Simulation summary

| Crystal | Symmetry | System | lab value | Method | Remark | Result |
|---|---|---|---|---|---|---|
| weissbergite (TlSbS₂) | P-1 | (001) face, 11.2 Å thick film | - | r²SCAN+SOC | - | CBM depth below vacuum 3.54 eV |
| Mo₂CoB₂ | - | (100) surface slab, t ≈ 11 Å, outermost Co atoms replaced with Ni | - | DFT (PBEsol) | - | vacuum work function 4.49 eV |
| zinc-blende ZnS | F-43m | Pd substituting for Zn, 1 in 16 | - | MS0 | - | total spin magnetic moment of the cell 2 Bohr magnetons; maximum site-projected spin moment 0.956 Bohr magnetons |
| Mg₄Pt₅Al | P4/mmm | neutral Mg on the Al site (Mg(Al)), 40-atom host supercell, chemical potentials taken from the elemental phases | - | BEEF-vdW | doubtful: it includes the strain energy of another functional's geometry | defect formation enthalpy ΔH_f 0.31 eV |
| Ge3Si2 | I-4m2 | neutral Ge vacancy (site 3 of 4), 30-atom cell, Ge-rich | - | SevenNet-0 (machine-learned potential) | - | defect formation enthalpy ΔH_f 1.62 eV |
| Sc₄Ir₂Pt | R-3m | neutral missing Sc atom (v(Sc)) (11-fold site), 28-atom supercell | - | DFT (r2SCAN) | - | near-Fermi-level density of states (DOS, window half-width ≈ 0.4 eV) 0.539 states/eV per atom |
| Mg₂Zn₃Ga₄ | Fmmm | - | - | DFT (r2SCAN) | - | lattice parameter a 5.137 Å; unit-cell edge length b 8.654 Å; c 13.86 Å; density 5.645 g/cc; mean nearest-neighbor separation 2.665 Å; shortest interatomic distance 2.516 Å |
| TiPdZn₂ | F-43m | neutral missing Ti atom (v(Ti)), 32-atom supercell | - | WC | - | near-Fermi-level density of states (DOS, window half-width ≈ 0.4 eV) 0.583 states/eV per atom |
| wurtzite GaAs | - | - | a = 3.989, c = 6.564 Å (powder) | DFT (r2SCAN) | - | lattice parameter a 3.994 Å; c 6.587 Å |
| Sr₂Cu₃InGe₄ | P-4m2 | In-site Hg (Hg(In)), site fraction 1/4 | - | DFT (r2SCAN) | - | lattice parameter a 4.286 Å; c 10.72 Å; mean distance between the dopant and its 8 nearest neighbours 2.856 Å; relative change in volume per atom -0.174 % |
| CoAgAl₂(10-10) | P-3m1 | 9.8 Å thick film | - | hybrid DFT (HSE06) | - | net magnetization 0.36 Bohr magnetons per atom |
| Ba₂CuZn(10-10) | P6₃/mmc | 11.5 Å thick film | - | DFT (PBEsol) | - | surface energy per unit area 0.64 J m⁻² |
| Pt4NiCu11 | Fmmm | neutral Pt-on-Cu antisite (site 5 of 5), 32-atom cell | - | AM05 | - | near-Fermi-level density of states (DOS, window half-width ≈ 0.4 eV) 0.716 states/eV per atom |
| KLiMnCl₆ | P312 | - | - | DFT (r2SCAN) | - | theoretical largest energy gap near the Fermi level 1.698 eV; theoretical gap between the highest occupied and lowest unoccupied levels 1.698 eV |
| Sc₂TeSe | P-6m2 | neutral missing Te atom (v(Te)), 36-atom host supercell, chemical potentials taken from the elemental phases | - | PET-OMAD-S (machine-learned potential) | - | defect formation enthalpy ΔH_f 3.77 eV |
| Co₅Ni(10-10) | P-62m | 7.4 Å thick film | - | hybrid DFT (HSE06) | doubtful: the run may have ended in a false, metastable or unconverged electronic or spin state | near-Fermi-level density of states (DOS, window half-width ≈ 0.2 eV) 0.203 states/eV per atom; spin polarization around the Fermi energy 3.84 %; maximum site-projected spin moment 2.173 Bohr magnetons |
| Br₂ICl | C2/m | - | - | rev-vdW-DF2 | - | direction-averaged hole mass m_h (harmonic mean) 1.352 m_e; polycrystalline shear modulus in the Voigt-Reuss-Hill approximation 6.12 GPa; VRH Young's modulus 15.75 GPa; highest Γ-point phonon frequency of the simulation cell 248.0 cm⁻¹; enthalpy of mixing ΔH_mix from the Cmcm end members BrCl and BrI -16.80 meV per atom; Poisson's ratio (Hill) 0.288 |
| BaRu₂O₆(100) | Pbam | 12.0 Å thick film | - | optB86b-vdW | doubtful: it includes the strain energy of another functional's geometry | surface energy per unit area 1.00 J m⁻² |
| HfZrS3Te | P2/m | Sb substituting for Hf (4-fold site), 1 in 4 | - | PET-OMat-S+D3(BJ) (machine-learned potential) | - | ΔE_sub 3.89 eV |
| Ba2CaSeO6 | Fm-3m | - | - | hybrid DFT (HSE06) | - | theoretical largest energy gap near the Fermi level 4.481 eV; theoretical gap between the highest occupied and lowest unoccupied levels 4.481 eV |
| Y₃AsS₂ | P-3m1 | - | - | SOGGA | - | near-Fermi-level density of states (DOS, window half-width ≈ 0.2 eV) 0.378 states/eV per atom |
| Ti₂Ni(110) | Cmcm | 8.5 Å thick film | - | hybrid DFT (HSE06) | - | near-Fermi-level density of states (DOS, window half-width ≈ 0.2 eV) 0.678 states/eV per atom |
| Mg₂MnCl₆ | - | Cl-site S (S(Cl)) (next to 1 Mg and 2 Mn) in a sheet, site fraction 1/18 | - | hybrid DFT (HSE06) | - | theoretical largest energy gap near the Fermi level 2.797 eV; total spin magnetic moment of the cell 14 Bohr magnetons; maximum site-projected spin moment 4.570 Bohr magnetons |
| CaBi₂O₄(001) | C2/m | 6.1 Å thick film | - | HSE03 | - | ionization potential (IP) 6.13 eV |
| ZrIrCuAl | F-43m | (110) surface, 8.9 Å film | - | MS1 | - | vacuum work function 3.88 eV |
| SrPt₆Ga₄ | P-6m2 | neutral missing Ga atom (v(Ga)) (9-fold site), 33-atom supercell | - | rev-vdW-DF2 | - | near-Fermi-level density of states (DOS, window half-width ≈ 0.4 eV) 0.303 states/eV per atom |
| Mo₈Rh₄Al₃Ni | I4/mmm | - | - | hybrid DFT (HSE06) | doubtful: it includes the strain energy of another functional's geometry | formation energy per atom -0.15 eV atom⁻¹ |
| YWN3 | C2/m | - | - | r²SCAN+SOC | - | direction-averaged hole mass m_h (harmonic mean) 1.349 m_e |
| InGa₂AlP₄ | P1 | neutral In on the Al site (In(Al)), 48-atom host supercell, chemical potentials taken from the elemental phases | - | DFT (r2SCAN) | - | defect formation enthalpy ΔH_f 0.83 eV |
| La₂AuGa₇ | P-4m2 | Au-site Cu (Cu(Au)), site fraction 1/4 | - | hybrid DFT (HSE06) | - | near-Fermi-level density of states (DOS, window half-width ≈ 0.4 eV) 0.233 states/eV per atom |
| α-RuP4 | P21/c | (010) surface, 9.3 Å film | - | hybrid DFT (HSE06) | - | ionization potential (IP) 5.62 eV |
| Ta2ZnCl6 | C2/m | - | - | rev-vdW-DF2 | - | average volume per atom 20.4 Å³/atom |